DFT results

When Pb3Ge12Si (R3m) is calculated with PET-MAD-S 1.6 (machine-learned potential), the volume per atom is 26 Å^3/atom. When trigonal ScCsSe2O8 (P-3m1) is calculated with MACE-MPA-0 (machine-learned potential), the volume per atom is 20 Å^3/atom. When monoclinic K3NaAg2SbBi (Pm) (Pm ordered phase, 52% dissimilar pairs) is calculated with hybrid DFT (HSE06), the volume per atom is 34 Å^3/atom. We ran hybrid DFT (HSE06) on tetragonal YFeIn5 (P4/mmm) and found that its volume per atom is 23 Å^3/atom. When SiO2 (P6322) (-2.4% uniaxial strain along [0001]) is calculated with DFT (r2SCAN), the volume per atom is 16 Å^3/atom. When unstrained SiO2 (P3221) is measured, the volume is 12.56 Å³/atom (298 K, diffraction). When hexagonal Co3Pd (P-6m2) (non-spin-polarized) is calculated with DFT (PBEsol), the volume per atom is 11 Å^3/atom. We ran PBEsol+U on tetragonal Cu2ZnGeTe4 (I-4) (at a pressure of 6 GPa) and found that its volume per atom is 24 Å^3/atom. We ran DFT-LDA on monoclinic Mo4Mn5CrFe2 (C2/m) and found that its volume per atom is 12 Å^3/atom. When cubic NbAg3 (Fm-3m) is calculated with DFT (PBEsol), the volume per atom is 17 Å^3/atom. When orthorhombic Ba2IrCuAl4 (Amm2) is calculated with DFT (PBEsol), the volume per atom is 23 Å^3/atom. When NdAlSi2 (P-3m1) is calculated with GAM, the volume per atom is 20 Å^3/atom. We ran DFT (r2SCAN) on YRu3AlSn (P-6m2) and found that its volume per atom is 18 Å^3/atom.